Task: estimate the r2SCAN+D3(BJ) result for an ultrathin sheet of SiSbSe₃ (No. 148) (N = 2 layers).
Answer: ionization potential 5.37 eV

Q: What does HSE06 give for the (010) surface of SrMn2F6 (C2/m) (6.1 Å film) (remark: not the ground state)?
A: The ionization potential is 6.00 eV.

Task: estimate the HSEsol result for the (010) surface of In2AlNP2 (Imm2) (9.8 Å film).
Answer: ionization potential 4.93 eV

Q: What does HSE06 give for Cd₃STe₂(100) surface (No. 44) (film 11.1 angstroms in thickness)?
A: The ionization potential is 5.97 eV.

Task: estimate the r2SCAN+D3(BJ)-ATM result for a (100) slab of shcherbinaite (V₂O₅) (film 3.5 angstroms in thickness).
Answer: ionization potential 7.92 eV

Task: estimate the LDA result for Na₃Ca₂BiO₆(001) surface (No. 70) (film 10.0 angstroms in thickness).
Answer: ionization potential 4.16 eV

Task: estimate the PBEsol result for ScTaCo₂Bi₂(100) surface (No. 31) (film 8.6 angstroms in thickness).
Answer: ionization potential 4.14 eV

Task: estimate the HSE06 result for CaMgS₂(001) surface (No. 63) (film 13.7 angstroms in thickness).
Answer: ionization potential 5.74 eV

Task: estimate the LDA result for ordered Si₀.₅Ge₀.₅(001) surface (No. 12) (H-passivated thin film, t = 6.7 Å) (remark: doubtful: the cell's symmetry or starting geometry may have kept it from a lower structure).
Answer: ionization potential 5.13 eV

Task: estimate the HISS result for an ultrathin sheet of PdSnSe₄.
Answer: ionization potential 6.48 eV

Q: What does TASK give for the (111) surface of Cs2PoAt6 (Fm-3m) (13.8 Å film)?
A: The ionization potential is 5.70 eV.

Task: estimate the HISS result for BeZn₃Te₄(100) surface (No. 121) (film 8.9 angstroms in thickness).
Answer: ionization potential 6.17 eV

Q: What does r2SCAN give for Li₂YO₆I(11-20) surface (No. 148) (film 10.3 angstroms in thickness)?
A: The ionization potential is 6.76 eV.

Task: estimate the MS0 result for Se substituting for S in a sheet of ZrS2 (5.56% Se).
Answer: ionization potential 6.75 eV

Q: What does r2SCAN give for CaLa₂ZrO₆(11-20) surface (No. 148) (film 8.9 angstroms in thickness)?
A: The ionization potential is 5.51 eV.

Task: estimate the HSE06 result for a sheet of GaSF (remark: doubtful).
Answer: ionization potential 7.83 eV

Task: estimate the PBEsol+D3(BJ) result for a sheet of Sn3Se2S4.
Answer: ionization potential 6.38 eV

Q: What does HSE06 give for HgGeSe(100) surface (No. 11) (film 3.9 angstroms in thickness)?
A: The ionization potential is 5.11 eV.

Q: What does MS-PBEl give for the (100) surface of SnS (I4/m) (11.1 Å film)?
A: The ionization potential is 5.13 eV.
Experimentally, SnS (Pnma) has an ionisation energy of 4.71 eV (single crystal, (100) face, XPS valence band edge and secondary electron cutoff).

Q: What does r2SCAN+rVV10 give for Li₂Cu₂TiS₄(001) surface (No. 121) (film 16.8 angstroms in thickness)?
A: The ionization potential is 3.86 eV.

Q: What does r2SCAN give for LaNiSb(11-20) surface (No. 194) (film 8.7 angstroms in thickness)?
A: The ionization potential is 3.84 eV.

Q: What does HISS give for HgSbTeI(010) surface (No. 8) (film 4.2 angstroms in thickness)?
A: The ionization potential is 5.75 eV.

Q: What does rev-vdW-DF2 give for an ultrathin sheet of AlB₃N₂P₂ (No. 8) (1 monolayer) (remark: doubtful)?
A: The ionization potential is 5.56 eV.

Task: estimate the HISS result for the (110) surface of MgSiO3 post-perovskite (Cmcm) (7.7 Å film).
Answer: ionization potential 7.71 eV

Q: What does HSE06 give for CaO₂(010) surface (No. 15) (film 5.3 angstroms in thickness)?
A: The ionization potential is 3.86 eV.

Task: estimate the r2SCAN+D3(BJ) result for the (001) surface of Ba2Si (Pnma) (5.0 Å film).
Answer: ionization potential 1.78 eV

Q: What does r2SCAN give for the (100) surface of Ga5As4Sb (I-4m2) (4.1 Å film)?
A: The ionization potential is 5.02 eV.

Task: estimate the HSE06 result for SrGaAlS₄(101) surface (No. 125) (film 9.2 angstroms in thickness).
Answer: ionization potential 6.70 eV

Q: What does r2SCAN+SOC give for ZrSnTe₄(110) surface (No. 74) (film 11.2 angstroms in thickness)?
A: The ionization potential is 5.35 eV.

Task: estimate the SG4 result for an ultrathin sheet of Sb₂SeTe₂ (No. 10) (N = 2 layers).
Answer: ionization potential 4.81 eV

Q: What does N12-SX give for a sheet of Re2S3Se (P-1) (1 layer)?
A: The ionization potential is 6.05 eV.

Q: What does r2SCAN give for BaAg₂HfSe₄(100) surface (No. 23) (film 10.0 angstroms in thickness)?
A: The ionization potential is 5.79 eV.